At the DFT (PBEsol) level, VRu2Mg in Fm-3m (at 10 GPa) shows a volume of 13.1 Å³/atom.
At the DFT (r2SCAN) level, Ga$_{2}$MgSSeTe$_{2}$ in P1 shows a volume of 28.2 Å³/atom.
At the OFR2 level, C$_{3}$GePb$_{3}$Sn in R3m shows a volume of 20.7 Å³/atom.
According to DFT (r2SCAN), VPd3 in Pm-3m (remark: not the ground state) has a volume of 14.6 Å³/atom. Measurements on VPd3 (I4/mmm) find a volume of 14.34 Å³/atom (diffraction).
At the DFT (PBEsol) level, Co$_{4}$LuY$_{3}$ in Cm (under an applied pressure of 7.5 GPa) shows a volume of 17.4 Å³/atom.
At the MACE-MPA-0 (machine-learned potential) level, FNa$_{3}$Te in Pm$\bar{3}$m (under biaxial strain of -1.6% in the (001) plane) shows a volume of 20.9 Å³/atom.
At the hybrid DFT (HSE06) level, C$_{2}$Ti$_{3}$Zr in Pm shows a volume of 14.0 Å³/atom.
According to hybrid DFT (HSE06), Nb5Ag in Cmmm has a volume of 17.8 Å³/atom.
According to DFT (PBEsol), Cu$_{3}$Ni$_{4}$Pd in R$\bar{3}$m has a volume of 11.3 Å³/atom.
At the SG4 level, MgZnGe2As4 in Pc shows a volume of 23.4 Å³/atom.
At the DFT (r2SCAN) level, potassium hexafluoroarsenate in R$\bar{3}$ (-1.5% axial strain in the [0001] direction) shows a volume of 13.7 Å³/atom. In experiments on unstrained KAsF6 (R-3), the volume is 14.17 Å³/atom (291 K, diffraction).
At the DFT (PBEsol) level, GeLi$_{2}$PbS$_{4}$ in I$\bar{4}$2m shows a volume of 20.3 Å³/atom.
According to WC, palladium diantimonide in Pnnm (+2.4% axial strain in the [010] direction) has a volume of 24.1 Å³/atom. Experimentally, unstrained PdSb2 (Pa-3) has a volume of 22.51 Å³/atom (diffraction).
At the DFT-LDA level, AuSn2In in P4/mmm shows a volume of 22.7 Å³/atom.
According to hybrid DFT (HSE06), MoSi2-type PdTi$_{2}$ (under biaxial strain of -3% in the (100) plane) has a volume of 15.3 Å³/atom. Experimentally, unstrained PdTi2 (I4/mmm) has a volume of 16.00 Å³/atom (diffraction).
At the HSEsol level, GaIn$_{3}$PSb$_{3}$ in R3m (under an applied pressure of 1 GPa) shows a volume of 29.6 Å³/atom.
At the PET-OMat-S (machine-learned potential) level, Co$_{4}$Fe$_{3}$Ge in P4/mmm (under an applied pressure of 4 GPa) shows a volume of 11.3 Å³/atom.
According to TM, rocksalt tin antimonide has a volume of 27.7 Å³/atom. Experiment gives it a volume of 28.79 Å³/atom (diffraction).
According to DFT (r2SCAN), Cs$_{2}$InTe$_{2}$Tl in Pm (2:2 superlattice) has a volume of 45.8 Å³/atom.
According to DFT (PBEsol), Ta3VN2 in P3m1 has a volume of 12.5 Å³/atom.
According to DFT (r2SCAN), Ba$_{2}$F$_{6}$Mg in I4/mmm has a volume of 14.8 Å³/atom.
At the GFN1-xTB (tight binding) level, Mo$_{2}$S$_{7}$SeW$_{2}$ in P3m1 (under biaxial strain of +1.5% in the (0001) plane) (remark: doubtful: it relaxed to a cell whose proportions differ from the given one's by over 8%) shows a volume of 18.0 Å³/atom.
At the hybrid DFT (HSE06) level, AuCuPd$_{2}$V$_{6}$ in Amm2 shows a volume of 13.7 Å³/atom.
At the DFT (PBEsol) level, Mg2SiTe3Se in Cm shows a volume of 31.7 Å³/atom.